How well do first-principles methods describe Ba3Tb2P4S16 (Pbcn)?

Volume: calculated: hybrid DFT (HSE06) 25.65 Å³/atom; PBE0 25.59 Å³/atom; AM05 24.95 Å³/atom; RPBE 27.9 Å³/atom; optB88-vdW 24.97 Å³/atom; DFT (PBEsol) 24.19 Å³/atom; r2SCAN+D3 24.72 Å³/atom; MS2 25.39 Å³/atom; HSEsol 24.44 Å³/atom; DFT (r2SCAN) 25.42 Å³/atom; revPBE 27.43 Å³/atom; DFT-LDA 23.16 Å³/atom; rVV10 25.23 Å³/atom; DFT (PBE) 25.95 Å³/atom | measured: 24.74 Å³/atom (293 K, diffraction)